Computed values

Formula & Space group & System & Method & Remark & Result & experiment \\
\hline
CdCl2-type nickel chloride & - & (0001) biaxial strain, ε = -3% & vdW-DF-C09 & - & calculated band-gap energy 0.62 eV & unstrained NiCl2 (R-3m): band gap 4.7 eV (single crystal, 100 K, photoconductivity) \\
Ag₂ZnSiH₈ & P3m1, no. 156 & - & PBE & - & enthalpy of formation 0.37 eV atom⁻¹ & - \\
SnGeSi₂O₈ & P1, no. 1 & (001) biaxial strain, ε = +3% & r2SCAN & - & strain energy 7.983 meV atom⁻¹; mean in-plane normal stress in the tension-positive convention 3.002 GPa & - \\
LiAuSb & P4̄3m, no. 215 & - & PBE & doubtful: it includes the strain energy of another functional's geometry & ΔE vs. F4̄3m order 78.83 meV atom⁻¹ & - \\
GeSiO4 & Cmmm & +0.8% uniaxial strain along [100] & PBEsol & - & harmonic mean of the directional hole effective masses 1.263 m_e; strain energy 0.706 meV atom⁻¹; axial stress under uniaxial loading (tensile positive) 3.798 GPa & - \\
Pb3ZrSn2O9 & P-3m1 & - & PBE & - & mass density 8.482 g/cc; average nearest-neighbor distance ⟨d_NN⟩ 2.217 Å; length of lattice vector a 5.865 Å; cell parameter along the c axis 7.190 Å; mean distance between the tin site and the 6 closest atoms 2.070 Å & - \\
MgCuO₂ & P3m1, no. 156 & - & PBE & - & mean atomic volume 12.0 Å^3/atom & - \\
titanium diselenide (TiSe₂) & - & two-dimensional crystal, -1% in-plane biaxial strain & r2SCAN & doubtful & electron work function 5.42 eV & - \\
CrNiAs & P-62m & -2.4% biaxial strain in the (0001) plane & PBEsol & - & magnetization M 0.90 μ_B/atom & CrNiAs (P-62m): net moment 0.37 μB/atom (at 4.2 K, from magnetisation, by an Arrott plot, on a polycrystal) \\
ε-indium monoselenide & P6̄m2, no. 187 & - & GW (G0W0@PBE) & - & calculated lowest direct bandgap 0.825 eV & band gap 1.31 eV (4 K, near-band-edge photoluminescence peak) \\
Y₃ScO₆ & R3, no. 146 & - & PBEsol & doubtful & harmonic mean of the directional hole effective masses 2.801 m_e & - \\
Nd₂SbO₂ & I4/mmm, no. 139 & (110) biaxial strain, ε = -2% & PBE & - & cell parameter along the c axis 13.44 Å & unstrained Nd2SbO2 (I4/mmm): c = 13.555 Å (single crystal, 293 K, single-crystal X-ray diffraction) \\
La3Si2 & P4/mbm & -2.4% biaxial strain in the (001) plane & SCAN & - & average DOS within approximately ±0.2 eV of the Fermi level 0.970 states/eV per atom & - \\
SnSi4C5 & I-4m2 & - & MACE-MPA-0+D3(BJ) (machine-learned potential) & without LO-TO splitting & top zone-centre optical mode 839 cm^-1 & - \\
WTaSe₃Te & Imm2, no. 44 & - & PBE+D3(BJ) & doubtful & average DOS within approximately ±0.4 eV of the Fermi level 0.412 states/eV per atom & - \\
AgAu₂ & Cmcm, no. 63 & - & PET-OMat-S (machine-learned potential) & - & enthalpy of formation -0.06 eV atom⁻¹ & - \\